Ca2NiPdO6 [R3] was studied in GGA-PBEsol (remark: doubtful), where its directional harmonic mean hole mass ⟨1/mh*⟩⁻¹ equals 4.487 m_0.

Within MACE-MPA-0 (machine-learned potential), SrRhCuGe2 [I-4m2] is found to have a ΔEf of -0.5 eV/atom.

Within HLE17, Pb2NbIrO6 [P4/mmm] (P4/mmm order with 33% unlike pairs) is found to have a density of electronic states g(E) within roughly 0.4 eV on either side of the Fermi level of 0.233 states/eV per atom.

YNiSb [F-43m] (ε_biax = -1.6% in the (001) plane) was studied in GGA-PBEsol (remark: doubtful: the gap is so narrow that the bands may be inverted), where its electron effective mass equals 0.78 m_0.

ZrNbSe4 [P2/m] (uniaxially strained by -1.5% along [001]) was studied in HSE06 hybrid DFT, where its density of electronic states g(E) within roughly 0.2 eV on either side of the Fermi level equals 0.295 states/eV per atom.

Within GGA-PBEsol, Ca3Lu3As2PS3 [Cm] is found to have a volume of 22 Å³ per atom.

W4ReMo3Sn4 [Amm2] (ε_biax = +1.5% in the (100) plane) was studied in GGA-PBEsol, where its volume equals 19 Å³ per atom.

Within MACE-MPA-0 (machine-learned potential), RbLuTe2 [P63/mmc] is found to have a volume of 37 Å³ per atom.

nevskite (bismuth monoselenide) was studied in SevenNet-l3i5+D3(BJ) (machine-learned potential), where its volume equals 29 Å³ per atom. Measurements on BiSe (Fm-3m) find a volume of 26.87 Å³/atom (diffraction).

ZnSbP [P3m1] was studied in MACE-MPA-0 (machine-learned potential), where its volume equals 21 Å³ per atom.

Within r²SCAN+D3(BJ), C3H6NSb [C2/c] is found to have a lattice parameter a of 10.79 Å, a mass per unit volume of 2.302 g/cc, a mean NN distance of 1.197 Å, a ∠(a, c) of the conventional cell of 108.9 °, a shortest H–neighbor distance in the first coordination shell of 1.086 Å and a maximum first-shell H–neighbour separation r_max of 1.088 Å. Experiment gives C3H6NSb (C2/c) a = 11.313, b = 6.175, c = 16.701 Å (single crystal, 173 K, single-crystal X-ray diffraction, on the paper's own axes).

NbV3Se6Te2 [P3m1] was studied in r²SCAN+D3(BJ), where its magnetic moment equals 0.3 μB/atom.

Within r2SCAN meta-GGA, ordered Ge1.25Si1.75C [Pm] (uniaxially strained by +2% along [001]) is found to have a lattice parameter a of 7.072 Å, a length of lattice vector b of 3.494 Å, a lattice parameter c of 10.81 Å, a mass per unit volume of 4.012 g/cc, a mean NN distance of 2.082 Å and a shortest Ge–neighbor distance in the first coordination shell of 2.014 Å.

VMo2C2 [R-3m] was studied in HSE06 hybrid DFT, where its density of electronic states g(E) within roughly 0.2 eV on either side of the Fermi level equals 0.382 states/eV per atom.

Lu2Sc6SbAs7 [Imm2] was studied in r2SCAN meta-GGA, where its volume equals 22 Å³ per atom.

Within r2SCAN meta-GGA, ordered Mg0.4Cd0.6S [I-4m2] is found to have a ΔEf of -1.1 eV/atom.

Au2AgCu2In [P-6m2] was studied in GGA-PBEsol, where its volume equals 16 Å³ per atom.

Within PBEsol+D3(BJ), CsHg2AlTe4 [I222] (remark: doubtful: it relaxed to a cell whose proportions differ from the given one's by over 8%) is found to have an electron effective mass of 0.16 m_0.

Within DFT-LDA, chrysene (C18H12) is found to have a volume of 9 Å³ per atom. In the lab, C18H12 (C2/c) shows a volume of 9.49 Å³/atom (125 K, diffraction).

VNi5 [C2/m] (on the lattice of TiNi5) was studied in HSEsol, where its calculated band-gap energy equals 0.0 eV.

Within AM05, body-centered cubic silver (10 GPa) is found to have a volume of 16 Å³ per atom. When Ag (Fm-3m) at ambient pressure is measured, the volume is 16.87 Å³/atom (diffraction).

Within AM05, AuCu [Pm-3m] (ε_biax = -2.4% in the (001) plane) is found to have a volume of 14 Å³ per atom. In experiments on unstrained AuCu (P4/mmm), the volume is 14.39 Å³/atom (diffraction).

InBi (indium bismuthide) [P4/nmm] was studied in GGA-PBEsol (remark: doubtful: it relaxed to a cell whose proportions differ from the given one's by over 8%), where its volume equals 29 Å³ per atom. When InBi (P4/nmm) is measured, the volume is 29.88 Å³/atom (diffraction).

VMn11B2C2 [Amm2] was studied in GGA-PBE, where its volume equals 9 Å³ per atom.

CsRbCu6Se4 [Cm] was studied in r2SCAN meta-GGA, where its ΔEf equals -0.5 eV/atom.

Within PET-OMAD-S (machine-learned potential), Sc2Au2Zn3 [C2/m] is found to have a G_VRH of 39.91 GPa, a Hill-averaged Young's modulus of 106.2 GPa, a Hill-averaged Poisson ratio of 0.330, a polycrystalline P-wave velocity of 4.095 km/s, a transverse wave speed cT in a polycrystalline solid of 2.061 km/s and a Debye temperature from elastic constants of 266.7 K.

Within HSE06 hybrid DFT, WSTe [Cm] (remark: doubtful: it includes the strain energy of another functional's geometry) is found to have a ΔEf of -0.5 eV/atom.

Within optPBE-vdW, FeCoNi2 [I4/mmm] (ε_biax = +1.2% in the (001) plane) is found to have a density of electronic states g(E) within roughly 0.2 eV on either side of the Fermi level of 0.697 states/eV per atom, an average vF of 3.273 10⁵ m/s, a spin polarization around the Fermi energy of -55.67 %, a maximum spin magnetic moment on a single atom of 2.739 Bohr magnetons, an energy relative to the unstrained structure of 2.902 meV/atom and a mean biaxial stress (tension positive) of 3.323 GPa.

As2Se3 (arsenic triselenide) [Pnma] was studied in LDA (VWN), where its directional harmonic mean hole mass ⟨1/mh*⟩⁻¹ equals 0.777 m_0.

NiCo2Si2 [Pmma] was studied in PET-OMat-S (machine-learned potential), where its bulk modulus B equals 201 GPa.

Within GGA-PBEsol, Ti8NiHg3 [P4/mmm] is found to have a volume of 17 Å³ per atom.

Within DFT-LDA, MgAlInSiO6 [R3] is found to have a calculated lowest direct band-gap energy E_dir of 3.733 eV.